With PET-MAD-S 1.6 (machine-learned potential), we obtain for TlGaSeTe in R3m (remark: doubtful: it includes the strain energy of another functional's geometry) a formation energy of -0.3 eV/atom.

With LDA, we obtain for a neutral Te vacancy in trigonal Te in P3121 (27-atom cell) a calculated HOMO-LUMO gap of 0.000 eV.

Calculations on a neutral Mo vacancy (site 1 of 3) in WMo3Te8 in Pmm2 (24-atom cell, from the pure elements) with LDA (remark: doubtful: it includes the strain energy of another functional's geometry) yield a formation energy E_f of 3.3 eV.

Calculations on ordered Hf0.5Zr0.25Ti0.25O2 in P2/m with vdW-DF-C09 (remark: doubtful: it includes the strain energy of another functional's geometry) yield a formation energy of -3.6 eV/atom.

With LDA, we obtain for Ge2SiC in Pmn21 (remark: doubtful: it includes the strain energy of another functional's geometry) a formation energy of 0.3 eV/atom.

Calculations on a (100)-oriented CaCoNiAs2 surface in I-4m2 (thickness t = 8.0 Å) with MACE-MPA-0 (machine-learned potential) yield a surface energy per unit area of 0.9 J/m².

Calculations on an isolated sheet of ordered Hf0.5Zr0.5SnS4 in Pm (1 ML) with optB88-vdW yield an electron affinity of 5.6 eV.

With SCAN, we obtain for WSSe in R3m a calculated Eg (direct) of 1.904 eV. Experiment gives WSSe (alloy, P63/mmc) an optical gap of 1.77 eV (1 layer, micro-photoluminescence peak).

Calculations on a (010)-oriented Ti2BC surface in P21/m (thickness t = 9.1 Å) with r²SCAN yield a WF of 3.8 eV.

With PBE+D3(BJ), we obtain for a sheet of Hf2ZrSe6 in P-31m (1 layer) a calculated band gap of 0.5 eV.

Calculations on ordered HfGa0.5Al0.5 in Cmmm with PBEsol yield a N(E) within ~0.4 eV of EF of 0.699 states/eV per atom.

Calculations on I substituting for Se in Cd2SeTe in P-4m2 (1 in 8) with PBE yield a calculated widest gap in the density of states around EF of 0.441 eV and a calculated HOMO-LUMO gap of 0.000 eV.

Calculations on ZnSiO3 in R32 with LDA yield a calculated widest gap in the density of states around EF of 2.870 eV and a calculated HOMO-LUMO gap of 2.870 eV.

Calculations on the (100) surface of TiMo3CN in Imm2 (4.3 Å film) with PBE yield a WF of 3.8 eV.

Calculations on MnCrIr6Si8 in R3 with r²SCAN (remark: doubtful: it includes the strain energy of another functional's geometry) yield a formation energy of -0.5 eV/atom.

With LDA, we obtain for a (010)-oriented PtPdTe4 surface in P21/c (thickness t = 13.5 Å) a calculated band gap of 0.0 eV.

Calculations on stannite Cu2CdGeSe4 in I-42m with r²SCAN yield an a-axis lattice constant of 5.777 Å and a c of 11.08 Å. Experimentally, it has a = 5.749, c = 11.056 Å (stannite, 300 K).

Calculations on KRbZrF6 in P-3m1 with PBEsol yield an atomic volume of 17 Å³/atom.

Calculations on a (010)-oriented GeSi5 surface in Imm2 (H-passivated thin film, t = 5.8 Å) with LDA yield an IP of 4.8 eV.

Calculations on ordered YSc2Al0.5In0.5N4 in P-1 with MACE-MPA-0 (machine-learned potential) yield a bulk elastic modulus of 176 GPa.

With LDA, we obtain for a (11-20)-oriented ordered Ta0.5Nb0.5C surface in P-6m2 (thickness t = 9.2 Å) a N(E) within ~0.2 eV of EF of 0.357 states/eV per atom.

With r²SCAN, we obtain for a (100)-oriented Zr4AgCu surface in C2/m (thickness t = 22.7 Å) (remark: doubtful: it includes the strain energy of another functional's geometry) a surface energy per unit area of 2.3 J/m².

With r2SCAN+D3(BJ), we obtain for the (010) surface of M'-YTaO4 in P2/c (16.6 Å film) an IP of 7.9 eV.

With PBEsol, we obtain for TiNbCu4 in Amm2 an atomic volume of 13 Å³/atom.